Calculated properties

alpha-BiB3O6 (C2) by DFT (r2SCAN) => mean atomic volume 11 Å^3/atom [experimental value: volume 11.13 Å³/atom (diffraction)]
AgBiP2Se6 (R-3) by r2SCAN0 => mean atomic volume 27 Å^3/atom [experimental value: volume 25.30 Å³/atom (293 K, diffraction)]
Be2(BO3)(OH) (Pbca) by r2SCANh => mean atomic volume 8 Å^3/atom [experimental value: volume 8.26 Å³/atom (diffraction)]
matlockite-type BaClF by LAK => mean atomic volume 24 Å^3/atom [experimental value: volume 23.25 Å³/atom (diffraction)]